Simulation summary

compound, space group, case, theory, remark, result, observed
Ni3RhPt4, I4/mmm, -, SevenNet-l3i5 (machine-learned potential), -, bulk modulus 234 GPa, -
Li3VO4, C2/m, -, PBEsol, -, mean distance from the V site to its 6 nearest neighbours 1.887 Å, -
ZnInGaO4, Imma, -, N12, -, calculated band gap 1.96 eV, "ZnInGaO4 (R-3m): band gap 3.27 eV (powder, optical gap)"
Ca3MgAl16, Pm, -, SevenNet-l3i5 (machine-learned potential), -, formation energy -0.09 eV/atom, -
TaNb5P6, Amm2, -, PET-OMat-S (machine-learned potential), -, volume 16.2 Å³/atom, -
MnCoNi2, Pmmm, -0.75% equibiaxial strain in (001), PBEsol, -, volume 10.5 Å³/atom, -
Pb3HgSe4, P1, -, SCAN, -, electron effective mass 0.27 m_e, -
Rb2CdSnTe4, I-42m, -, r²SCAN, -, elastic constant C13 8.00 GPa; elastic constant C33 47.91 GPa; elastic constant C44 8.94 GPa; Poisson's ratio (Hill average) 0.253; longitudinal speed of sound in a polycrystal 2.479 km/s; transverse speed of sound in a polycrystal 1.425 km/s, -
LaCuO3, R-3c, -0.5% equibiaxial strain in (0001), SevenNet-0 (machine-learned potential), -, "energy relative to the unstrained cell 0.420 meV/atom; mean in-plane stress, positive in tension -1.151 GPa", -
Na2LiCu3C6, R32, -, r²SCAN, doubtful, hole mass (harmonic mean over directions) 1.337 m_e, -
Ta5Zn3, I4/mcm, -, PET-MAD-S 1.6 (machine-learned potential), without LO-TO splitting, highest zone-center phonon 290 cm-1, -
ordered Mg0.125Cd0.5Zn0.375S, P3m1, uniaxial strain ε = -0.8% along [0001], GAM, -, electron effective mass 0.21 m_e, -
Y3Ru2Zn4, C2/m, +2% equibiaxial strain in (001), HSE06, -, "density of states within about 0.2 eV of the Fermi level 0.469 states/eV per atom; energy relative to the unstrained cell 5.087 meV/atom; mean in-plane stress, positive in tension 2.054 GPa", -
HfPtSi, P-62m, -, LAK, -, formation energy -1.07 eV/atom, -
NbW2MoTe8, P3m1, -, r²SCAN, doubtful: it includes the strain energy of another functional's geometry, formation energy -0.24 eV/atom, -
V3WCN2, Imm2, -, r²SCAN, -, calculated band gap 0.00 eV, -
Ag12NiIn3, P4/mmm, -2.4% uniaxial strain along [001], PBEsol, -, volume 17.0 Å³/atom, -
FePtNiSi3, Pmm2, -, LDA, doubtful: it includes the strain energy of another functional's geometry, formation energy -0.37 eV/atom, -
Sr8SnPbO12, R-3, uniaxial strain ε = +1% along [11-20], HSE06, -, calculated band gap 3.73 eV, -
rutile-type TaO2, -, -, r²SCAN, -, volume 11.8 Å³/atom, TaO2 (I41/a): volume 11.31 Å³/atom (diffraction)
PbMg7S6Se2, P3m1, -, HLE16, -, electron effective mass 1.62 m_e, -
In2B3N5, I-4m2, -, PBEsol, -, volume 9.0 Å³/atom, -
BaCu3O4, Cmmm, "+2.25% uniaxial strain along [001], other dimensions held", LDA, doubtful, magnetic moment 0.00 μB/atom, -
Li2SnTe3, Imm2, -, PET-OMAD-S+D3(BJ) (machine-learned potential), -, lowest optical phonon at the zone centre (negative if imaginary) 20.86 cm⁻¹, -